Calculated properties

Formula  Space group  System  Theory  Remark  Result  expt.
Ca2Pt3O8  R-3m  -  WC  -  mean electron effective mass 1.55 m_e  -
Ga5AlN6  P31m  (10-10) facet, 14.3 Å film  HSE06@PBE  -  electron affinity 3.40 eV  -
AlB3N4  Pm  neutral vacant N site (Vac_N) (site 3 of 4), 32-atom cell  HSE06@PBE  doubtful  calculated widest gap near the Fermi level 1.188 eV  -
MgHg2  I4/mmm  (110) surface, 5.5 Å film  PET-OMat-S (machine-learned potential)  -  surface energy 0.30 J/m2  -
Ba2AlTaO6  Fm-3m  Cd substituting for Al (Cd_Al), 1 in 4  DFT (r2SCAN)  doubtful  calculated widest gap near the Fermi level 3.529 eV  -
rock salt TaC  -  (110) facet, 6.3 Å film  DFT-PBE  -  density of states within about 0.2 eV of the Fermi level 0.352 states/eV per atom  -
TiVO4  Pmn2_1  (010) facet, 11.1 Å film  HSE06+D3(BJ)-ATM  -  calculated band gap 0.00 eV  -
ZrPtS2Se2  Pm  -  PBE+D3(BJ)  -  volume 20.9 Å³/atom  -
Na2HgSn  F-43m  (110) surface, 5.1 Å film  DFT-PBEsol  -  work function 2.68 eV  -
SiC  P63/mmc  -  PBE+D3(BJ)  doubtful  density of states within about 0.4 eV of the Fermi level 0.097 states/eV per atom  -
NbV4Si3  I4/mcm  -  DFT (r2SCAN)  -  formation energy -0.54 eV/atom  -
eta2-AlCu  -  (010) facet, 8.0 Å film  MACE-MPA-0 (machine-learned potential)  -  surface energy 1.19 J/m2  -
MgZnO2  R3m  (11-20) surface, 8.1 Å film  HSE06@PBE  -  calculated smallest direct gap 3.783 eV  MgZnO2 (alloy, P63mc): band gap = 4.5 eV (film)
WMoRu6  Amm2  neutral Ru-on-W antisite defect (Ru_W), under -4.5% of biaxial strain in the (11-20) plane, 32-atom cell  DFT-PBE  -  mean outward shift of the defect site's first shell of neighbours -0.016 Å; largest shift of a host atom 0.030 Å  -
LiMg2  P63/mmc  (0001) surface, 15.1 Å film  DFT-PBE  -  mean distance to the nearest neighbour 3.087 Å; distance between the film's outermost nuclei 12.69 Å; shortest distance between two atoms 3.068 Å  -
NbP  I4_1md  (110) facet, 10.5 Å film  DFT (LDA)  doubtful: the k-mesh, or the interpolation on it, may be too coarse  work function 4.13 eV  -
InAlBAs3  P3m1  -  WC  -  density of states within about 0.2 eV of the Fermi level 0.048 states/eV per atom  -
SiGe  C2/m  -  DFT-PBEsol  -  calculated widest gap near the Fermi level 0.384 eV; calculated gap between filled and empty levels 0.384 eV  Si0.5Ge0.5 (alloy, amorphous): optical gap = 1.45 eV (film, hydrogenated a-Si,Ge:H, about 50 at.% Ge, glow discharge, Tauc plot)
Ta5NbFe7  R3m  -  DFT-PBEsol  -  density 13.12 g/cm³; mean distance to the nearest neighbour 2.540 Å; lattice constant a 4.794 Å; lattice constant c 26.49 Å; mean distance from Ta to its 14 nearest neighbours 2.836 Å; mean distance from Nb to its 14 nearest neighbours 2.892 Å  -
InGaSb2  R3m  Te substituting for Sb (Te_Sb) (next to 4 In), 25% Te  rSCAN  doubtful  density of states within about 0.4 eV of the Fermi level 0.339 states/eV per atom  -
CsCl-type SiCo  -  Li substituting for Co (Li_Co), 1 in 16  DFT-PBE  -  largest spin moment on one atom 0.657 μB  -
BiScSeTe2  -  neutral vacant Te site (Vac_Te) (next to 1 Bi and 2 Sc) in a sheet, 20-atom cell  revTPSS  doubtful  ionization energy 4.91 eV  -
Cd2ZnSe2Te  Cm  neutral vacant Cd site (Vac_Cd) (site 4 of 4), 36-atom cell  DFT-PBE  doubtful  net spin moment of the cell 0.370 μB; largest spin moment on one atom 0.080 μB  -
CsRbTl2BrCl5  Imm2  -  PW91  doubtful: it includes the strain energy of another functional's geometry  formation energy -1.33 eV/atom  -
Y2O2Se  P-3m1  neutral O vacancy, 30-atom cell, from the pure elements  DFT-PBE  -  formation energy 6.16 eV  -
NbO2  -  neutral vacant O site (Vac_O) in a sheet, under +1% of biaxial strain in its plane, 36-atom cell  DFT-PBE  doubtful  density of states within about 0.4 eV of the Fermi level 0.374 states/eV per atom  -
GeS2  Ibam  Al substituting for Ge (Al_Ge), under -2.4% of biaxial strain in the (001) plane, 1 in 12  rVV10  doubtful: the moment doesn't fit the electron count, so bands are partly filled on this k-mesh  net spin moment of the cell 0.833 μB; largest spin moment on one atom 0.079 μB  -
Nb2O5  Pmmn  (010) surface, 19.3 Å film  DFT (r2SCAN)  -  calculated band gap 1.66 eV  Nb2O5 (phase not stated): band gap = 3.4 eV (n-type)
zinc-blende CdTe  F-43m  (110) surface, 7.0 Å film  PBE0@PBE  -  calculated smallest direct gap 2.829 eV  bulk CdTe (β, F-43m): band gap = 1.44 eV (300 K)
rutile GeO2  -  (100) facet, 11.2 Å film  SevenNet-0 (machine-learned potential)  -  surface energy 0.78 J/m2  -
Mo6GaSb  Pm-3  -  DFT-PBE  -  lattice constant a 5.039 Å  -
BeCd3Zn2S6  P3m1  Bi substituting for Cd (Bi_Cd) (site 1 of 3), 1 in 9  DFT (r2SCAN)  -  lattice constant a 3.886 Å; lattice constant c 20.01 Å; mean distance from the doped site to its 4 nearest neighbours 2.743 Å; change in volume per atom 1.308 %  -